crystal, symmetry, case, theory, remark, result, observed
PPbSr, "P4/nmm, tetragonal", -, PET-MAD-S 1.6 (machine-learned potential), without LO-TO splitting, highest zone-center phonon frequency 311 cm-1, -
Br3H3S3TiZr2, "Cm, monoclinic", -, mTASK, doubtful, hole mass (harmonic mean over directions) 0.982 m_e, -
Ge2PbSi, "C2/m, monoclinic", +3% axial strain in the [010] direction, DFT-PBEsol, -, lowest optical phonon at the zone centre (negative if imaginary) 29.71 cm⁻¹, -
CoIrO6Sc, "P312, trigonal", in the unit cell of LaIrCoO6, MACE-MPA-0 (machine-learned potential), -, lowest optical phonon at the zone centre (negative if imaginary) -181.7 cm⁻¹, -
BaGe6Ir2La, "Amm2, orthorhombic", -, DFT-PBEsol, -, density 9.059 g/cm³; mean distance to the nearest neighbour 2.602 Å; lattice constant a 6.308 Å; lattice constant b 6.304 Å; lattice constant c 10.11 Å; mean distance from the La site to its 17 nearest neighbours 3.382 Å, -
Li2O2Sr, "I4_1/amd, tetragonal", -, DFT-PBEsol, without LO-TO splitting, highest zone-center phonon frequency 754 cm-1, -
KLaTe2, "R-3m, rhombohedral", -, optB88-vdW, -, formation energy -1.6 eV/atom, -
MgCu2SbS4, I-42m, -, DFT-r2SCAN, -, lattice constant a 5.577 Å; lattice constant c 10.96 Å; density 3.912 g/cm³; mean distance to the nearest neighbour 2.356 Å, -
ScSe, F-43m, -, DFT-PBEsol, -, volume 27 Å³/atom, ScSe (Fm-3m): volume = 20.09 Å³/atom (diffraction)
AsGa2InSb2, "Cm, monoclinic", -, PET-MAD-S 1.6 (machine-learned potential), without LO-TO splitting, highest zone-center phonon frequency 243 cm-1, -
In4Mo, "Im-3m, cubic", -, DFT-HSE06, -, density of states within about 0.2 eV of the Fermi level 0.037 states/eV per atom; shear modulus (Hill average) 55.86 GPa; Young's modulus (Hill average) 135.5 GPa; elastic constant C11 145.4 GPa; elastic constant C12 45.43 GPa; elastic constant C44 60.18 GPa, -
InNbO4 (indium niobate), "I4_1md, tetragonal", -, DFT-r2SCAN, -, volume 12 Å³/atom, InNbO4 (P2/c): volume = 11.96 Å³/atom (diffraction)
AsAuSn, "P3m1, trigonal", -, DFT-PBEsol, -, elastic constant C13 77.88 GPa; elastic constant C33 112.8 GPa; elastic constant C44 52.39 GPa; Poisson's ratio (Hill average) 0.365; longitudinal speed of sound in a polycrystal 3.369 km/s; transverse speed of sound in a polycrystal 1.554 km/s, -
InZnZr2, "P4/mmm, tetragonal", -, DFT-PBEsol, -, elastic constant C13 88.02 GPa; elastic constant C33 148.9 GPa; elastic constant C44 77.14 GPa; Drude plasma energy (mean over directions) 3.933 eV; Drude plasma energy (in the basal plane) 4.434 eV; Drude plasma energy (along c) 2.662 eV, -
AlGaHgSeTe3, "P1, triclinic", -, DFT-r2SCAN, -, formation energy -0.5 eV/atom, -
Sn6CSi3, R3m, -, DFT-PBEsol, -, volume 25 Å³/atom, -